Calculated properties

monoclinic aluminum tantalate (AlTaO$_4$) (P2/c, #13) by PET-OMat-S (machine-learned potential) -> average volume per atom 10.3 Å3/atom [measured: AlTaO4 (C2/m): volume 11.73 Å³/atom (diffraction)]
tetragonal Hf$_3$Ru$_2$Pd (P4/mmm, #123) by GGA-PBEsol -> average volume per atom 16.9 Å3/atom
chalcopyrite cadmium germanium phosphide, -0.5% biaxial strain in the (001) plane by GGA-PBEsol -> computed E$_g$ (direct) 0.855 eV [measured: unstrained CdGeP2 (I-42d): band gap 1.8 eV]
Zr2AuGa (Pmmm) by PET-OMat-S (machine-learned potential) -> average volume per atom 19.3 Å3/atom